Within RPBE, fluorite CdF2 [Fm-3m] is found to have a volume of 14.4 Å³ per atom. Measurements on it find a volume of 13.03 Å³/atom (diffraction).
Fe2Mo3O8 [P63mc] was studied in r²SCAN+rVV10, where its volume equals 10.9 Å³ per atom. When Fe2Mo3O8 (P63mc) is measured, the volume is 11.20 Å³/atom (diffraction).
Within DFT (LDA), cubic perovskite thallium manganese chloride is found to have an isotropic shear modulus of 21.7 GPa, an isotropic Young's modulus of 56.5 GPa, an isotropic Poisson's ratio of 0.304, an elastic constant C11 of 81.6 GPa, an elastic constant C12 of 31.1 GPa and an elastic constant C13 of 31.1 GPa.
YAu3 [#59] was studied in SCAN, where its volume equals 19.4 Å³ per atom.
Within r²SCAN+D3, matlockite-type BaClF [P4/nmm] is found to have an isotropic shear modulus of 21.6 GPa, an isotropic Young's modulus of 56.5 GPa, an isotropic Poisson's ratio of 0.307, an elastic constant C11 of 79.5 GPa, an elastic constant C12 of 27.6 GPa and an elastic constant C13 of 38.8 GPa. Experiment gives BaClF (P4/nmm) a C11 of 71.9 GPa (sound velocities), a C12 of 28.2 GPa (sound velocities) and a C13 of 31.9 GPa (sound velocities).
Within r²SCAN+U, Fe4O5 [#63] is found to have a lattice constant a of 2.885 Å, a lattice constant b of 9.946 Å and a lattice constant c of 12.593 Å. Experimentally, it has a = 2.891, b = 9.802, c = 12.58 Å (orthorhombic, N=3 member, X-ray diffraction, on the paper's own axes).
Cs2HgSe2 [Pbam] was studied in r²SCAN-L, where its formation energy equals -0.99 eV per atom.
NiCO3 (nickel carbonate) [#167] was studied in DFT-HSE06, where its theoretical least direct gap equals 5.41 eV.
Within MS2, cubic chromium nitride is found to have a lattice constant a of 4.133 Å. Experimentally, it has a = 4.15 Å (fcc).
Within HSE06+D3, Cs2ZnGe3S8 [#14] (remark: it relaxed far from the starting structure) is found to have a theoretical band gap of 3.19 eV. Measurements on Cs2ZnGe3S8 (phase not stated) find a band gap of 3.32 eV.
Cs2SnP2Se6 [P21/c] was studied in DFT-r2SCAN, where its formation energy equals -0.72 eV per atom.
Within G0W0@HSE06, α-cesium chloride (geometry: r2SCAN-rVV10) is found to have a theoretical band gap of 8.58 eV. Measurements on CsCl (Pm-3m) find a band gap of 8.3 eV.
defect chalcopyrite mercury thiogallate [#82] was studied in vdW-DF2, where its lattice constant a equals 5.783 Å and its lattice constant c equals 10.595 Å. In experiments on it, a = 5.49 Å.
Within LAK, C54 TiSi2 [Fddd] is found to have a volume of 14.1 Å³ per atom. As measured, it has a volume of 14.14 Å³/atom (diffraction).
Nd2Te3 (neodymium(III) telluride) [#62] (geometry: r2SCAN-rVV10) was studied in HISS (remark: 4f levels left out), where its theoretical band gap equals 0.55 eV. When Nd2Te3 (phase not stated) is measured, the band gap is 0.8 eV.
claudetite (arsenic trioxide) was studied in HSE06+D3, where its lattice constant a equals 4.506 Å, its lattice constant b equals 12.846 Å, its lattice constant c equals 6.659 Å and its cell angle β equals 127.71 degrees. In experiments on it, a = 4.546, b = 13.001 Å (X-ray diffraction, on the paper's own axes).